Computed values

Experimentally, unstrained Cu (Fm-3m) has a volume of 11.81 Å³/atom (diffraction). DFT (LDA) predicts that face-centered cubic copper (+1.6% axial strain in the [111] direction) has a volume per atom of 11.0 Å³ per atom.
SevenNet-l3i5 (machine-learned potential) gives Al₄ZnCdO₈ in F-43m a volume per atom of 10.3 Å³ per atom.
DFT (LDA) gives SnTiPbSrO₆ in Pmm2 (under biaxial strain of -1.5% in the (001) plane) a reciprocal of the direction-averaged inverse hole effective mass of 0.567 mₑ, a total energy per atom referenced to zero strain of 5.948 meV atom⁻¹ and a mean in-plane normal stress in the tension-positive convention of -5.215 GPa.
As measured, unstrained InSb (zincblende, F-43m) has a band gap of 0.18 eV (298 K). PBEsol0 predicts that wurtzite indium(III) antimonide (under biaxial strain of -0.8% in the (0001) plane) has a calculated minimum direct energy gap of 0.623 eV.
rSCAN predicts that CrCoF2Cl2 in Cmmm has a calculated E_gap of 0.00 eV.
DFT-PBEsol gives a two-dimensional (2D) nanosheet of CdSnSSe an ionization potential of 4.34 eV.
DFT-PBEsol predicts that TiSiC₂ in P3m1 (+1.6% equibiaxial strain in (0001), other strain components zero) has a mean in-plane normal stress in the tension-positive convention of 6.849 GPa.
SevenNet-0 (machine-learned potential) predicts that CuPb3Se2Te2 in Pm has a formation energy per atom of -0.34 eV/atom.
DFT-r2SCAN gives ScInN2 in P3m1 a calculated minimum direct energy gap of 1.788 eV.
MACE-MPA-0 (machine-learned potential) predicts that Cr₅TaN₆ in P-6m2 (under biaxial strain of -3% in the (0001) plane) has a volume per atom of 8.3 Å³ per atom.
As measured, unstrained Fe0.25Ni0.75 (Pm-3m) has an ordered moment of 3.1 μB (single crystal, for Fe, 300 K, atomically ordered, neutron scattering). DFT (LDA) predicts that L12 Ni₃Fe in Pm-3m (under biaxial strain of +2% in the (001) plane) has a density of states within about 0.2 eV of the Fermi energy of 0.771 states/eV per atom, a spin polarization near the Fermi level of -59.12 %, a maximum atom-resolved spin moment of 2.813 μ_B, a total energy per atom referenced to zero strain of 7.048 meV atom⁻¹ and a mean in-plane normal stress in the tension-positive convention of 5.260 GPa.
MACE-MPA-0 (machine-learned potential) gives NiCo₃Ru₃ in R3m (+1.5% axial strain in the [0001] direction) a volume per atom of 12.6 Å³ per atom.
MACE-MPA-0 (machine-learned potential) predicts that a two-dimensional (2D) nanosheet of Al₂SeS (strained +1% along both in-plane axes) has a total energy per atom referenced to zero strain of 1.804 meV atom⁻¹ and a mean normal membrane stress (tension positive) of 0.948 N/m.
Stillinger-Weber (force field) gives Hg₃Zn₃Se₂Te₄ in P3m1 a volume per atom of 28.7 Å³ per atom.
EAM (force field) gives PtCu2 in P-3m1 (+1.5% biaxial strain in the (0001) plane, other dimensions held) a lowest optical phonon frequency at Γ (imaginary shown as negative) of 70.95 1/cm.
DFT-PBEsol gives Li12Ga4SO11 in Amm2 an effective mass of electrons of 0.49 mₑ.
DFT-PBE predicts that AlGa₃N₂As₂ in P3m1 (same cell size and shape as Ga₃AlN₂P₂) has a density of states within about 0.2 eV of the Fermi energy of 0.115 states/eV per atom.
DFT-PBE gives Mg3Cd2O5 in I4/mmm (+2.4% biaxial strain in the (100) plane, other dimensions held) (remark: doubtful) a reciprocal of the direction-averaged inverse hole effective mass of 0.704 mₑ.
DFT-PBEsol predicts that a two-dimensional (2D) nanosheet of SnZrS₂Se₂ (strained -1% along both in-plane axes) has a density of states within about 0.2 eV of the Fermi energy of 0.163 states/eV per atom, a total energy per atom referenced to zero strain of 1.969 meV atom⁻¹ and a mean normal membrane stress (tension positive) of -0.780 N/m.
DFT-PBE gives NaGe₂N₃ in Cmc2₁ (-1.5% axial strain in the [010] direction) a total (electronic + ionic) dielectric constant of 9.9.
revPBE gives Ca₆As₃Br₂Cl in P31m a calculated E_gap of 1.97 eV.
DFT-PBE gives Sc₂SSe₂ in P-6m2 a volumetric mass density of 3.656 g cm⁻³, an average nearest-neighbour interatomic distance of 2.625 Å, a length of lattice vector a of 4.121 Å, a c-axis length of 8.644 Å and a mean first-shell distance at the Sc site of 2.690 Å.
optB86b-vdW predicts that 2H-WSe2 in P63/mmc (at 6 GPa) has a lowest optical phonon frequency at Γ (imaginary shown as negative) of 36.88 1/cm.
DFT-PBEsol gives ZnHgOsCr in P4mm (at 8 GPa) a length of lattice vector a of 3.189 Å, a c-axis length of 5.734 Å, a volumetric mass density of 14.47 g cm⁻³, an average nearest-neighbour interatomic distance of 2.568 Å and an average Os-site bond length (9 nearest neighbors) of 2.666 Å.
As measured, GaN (P63mc) has a C33 of 398 GPa (single crystal, 300 K), a C44 of 105 GPa (single crystal, 300 K), a Poisson's ratio of 0.183 (298 K), a Vickers hardness of 15.1 GPa, a longitudinal speed of sound of 7.799 km/s (single crystal, average of measured single-crystal elastic constants) and a transverse speed of sound of 4.444 km/s (single crystal, average of measured single-crystal elastic constants). DFT-PBEsol predicts that wurtzite GaN in P63mc has an elastic stiffness c33 of 381.9 GPa, an elastic stiffness c44 of 91.49 GPa, a Poisson's ratio (Hill) of 0.261, a calculated Vickers hardness (empirical relation) of 16.19 GPa, an aggregate compressional wave velocity VP of 7.365 km s⁻¹ and a transverse wave speed cT in a polycrystalline solid of 4.187 km s⁻¹.
DFT-PBE predicts that Zn₈S₄Te₃Se in P3m1 has a volume per atom of 24.0 Å³ per atom.
DFT-PBEsol gives TiV2NbSe8 in Cmm2 a formation energy per atom of -0.69 eV/atom.
DFT-r2SCAN gives Au₂Rb₂I₅Cl in Cm (-3% equibiaxial strain in (100), other strain components zero) (remark: doubtful: the result may have an error that comes from the set-up or the analysis) an effective mass of electrons of 0.16 mₑ.
DFT-HSE06 predicts that Sr₂CsAsCl₂ in P-6m2 has a calculated E_gap of 1.11 eV.
PBE+D3 predicts that Cd₂B₂O₅ (cadmium pyroborate) in P-1 has an effective mass of electrons of 0.44 mₑ.
DFT-PBE predicts that FeCo₂CSn in P4/mmm ([001], [110] shear strain component = +2.25%) has an average nearest-neighbour interatomic distance of 2.085 Å, a shortest center-to-vertex distance in the Co coordination polyhedron of 1.922 Å and a distance from cobalt to the furthest atom in its first coordination sphere of 1.922 Å.
WC predicts that Al₃GaZn₂O₈ in R-3m has a calculated E_gap of 3.57 eV.